- AgNCO (Cmcm): PBE0 theoretical lowest direct bandgap 4.205 eV
- Y6AlGaC2 (No. 225): DFT (r2SCAN) cell volume per atom 23.1 Å³ per atom
- In4AlAs5 (Imm2): hybrid DFT (HSE06) average electron effective mass 0.05 m_0
- Mn2AlB2 MAB phase, +2% uniaxial strain along [100]: DFT (r2SCAN) cell volume per atom 9.0 Å³ per atom; vs measured: unstrained Mn2AlB2 (Cmmm): volume = 9.35 Å³/atom (diffraction)
- Be4Te3Se (No. 38): PET-MAD-S 1.6+D3(BJ) (machine-learned potential) cell volume per atom 21.8 Å³ per atom
- Co6Zn3Si2Ge (No. 65), -1% biaxial strain in the (001) plane: DFT (r2SCAN) largest Co–ligand distance in the first coordination shell 2.758 angstrom, (001) out-of-plane strain 1.891 %
- Ir4Cd4AlB (No. 12), on the lattice of Ir4In4AlB: hybrid DFT (HSE06) theoretical bandgap 0.00 eV
- HfZrSi2O8 (No. 82), +2.4% biaxial strain in the (001) plane: DFT (PBEsol) E_strained − E_unstrained 16.67 meV/atom, mean biaxial stress (tension positive) 11.10 GPa
- chalcopyrite AgTlSe2: HISS theoretical lowest direct bandgap 0.300 eV
- HgTe (No. 216), -1.5% biaxial strain in the (001) plane: Stillinger-Weber (force field) (remark: without LO-TO splitting) highest-frequency Γ mode without LO–TO splitting 173 cm-1; vs measured: HgTe (zinc blende, F-43m): highest zone-centre phonon = 116 cm⁻¹ (film, 1.5 K, resonant Raman scattering)
- In2GaAl2Sb5 (No. 44): DFT (PBEsol) polycrystalline shear wave velocity 2.231 km s⁻¹, Debye temperature (elastic) 235.2 K
- ZnSiN2 (No. 166), +2.4% uniaxial strain along [0001]: HSE06@PBE theoretical lowest direct bandgap 4.222 eV
- CaPbSO6 (No. 149): r2SCAN+rVV10 cell volume per atom 12.3 Å³ per atom
- MgSi (No. 11): DFT (PBEsol) electron-phonon coupling constant λ 0.341, electron mean free path λ (300 K) 12.73 nm
- Ti3Ir2CoAl3 (No. 189): r2SCAN+SOC net spin moment 0.05 μ_B/atom
- Na3TaSSe3 (R3m): DFT (PBEsol) (remark: without LO-TO splitting) highest-frequency Γ mode without LO–TO splitting 419 cm-1